First-principles data

r2SCAN meta-GGA predicts that Na2WO4 (Cmcm) has a formation enthalpy of -2.3 eV atom⁻¹. In experiments on Na2WO4 (Fd-3m), the formation enthalpy is -1542 kJ/mol (298 K, Kubaschewski's thermochemical tables).

PySCF (B3LYP, small basis) gives HF with O=C(O)C1CC1, 160 °C, 3000 Pa (remark: the pressure is the additive's, beside 1,000 Pa of HF) a helper-assisted transition-state energy on nitride of -0.26 eV, a share of the nitride etch rate (ER) from the helper molecule of 0.54, an E(TS) on oxide with the co-reactant of -0.02 eV, a log10 of the nitride etch rate in nm/min of -2.42 and a log₁₀ of the selectivity S for nitride of 2.70.

r2SCAN+rVV10 predicts that the (001) surface of TlCuAl2Te4 (I-4m2) (atoms: as cut) has an ionisation energy I at the semilocal level of 2.69 eV and an electron affinity at the semilocal level of 1.91 eV.

band alignment in G0W0 (on r2SCAN's bands) predicts that the (0001) surface of CaPbCl6 (P312) has an IP (G0W0) of 9.92 eV and an E_vac − E_CBM (G0W0, most stable face) of 6.02 eV.

r2SCAN meta-GGA gives CePa4 (P4/nmm) a density ρ of 14.39 g/cm³, an energy of cohesion of 5.86 eV atom⁻¹ and a density of states at the Fermi level of 2.087 per eV per atom.

r2SCAN meta-GGA gives Mg3Zr (Fm-3m) a cell volume per atom of 22 Å³ per atom.

VASP (PBE) predicts that the MoC gate on 1.8 nm HfO2 with a 0.4 nm SiO2 interfacial layer, 3 N in the oxygen plane and 4 Re in the plane of contact has a VT of -0.0619 V, a log₁₀ of the leakage current density through the gate stack of -0.639 A/cm² and a WF_eff of 4.13 eV.

r2SCAN meta-GGA predicts that K3IrCl6 (P21/c) has a net spin moment of 0.0 Bohr magnetons per atom.

r2SCAN+D4 predicts that BiZnO2Cl (P2_1/m) has a cell volume per atom of 17 Å³ per atom.

r2SCAN meta-GGA predicts that PtIn (Immm) has a density ρ of 12.51 g/cm³, a formation energy ΔEcp relative to the most competing phases of 69 meV per atom, an energy of cohesion of 4.60 eV atom⁻¹ and a density of states at the Fermi level of 0.41 per eV per atom.

RPBE gives the (001) surface of Eu2Cu4As5 (I4/mmm) a hydrogen adsorption energy calculated with the RPBE functional of -0.06 eV and a ΔE_CH3* (RPBE) of 0.54 eV.

VASP (PBEsol with hybrid band edges) gives GaSb, doped with 10^19.95 cm⁻³ Zn, grown at 700 °C with anion share 0.75 and 10^−3 bar of hydrogen, annealed at 500 °C (remark: in holes, at the solubility limit) a doping limit in cm⁻³ (log10) of 20.41.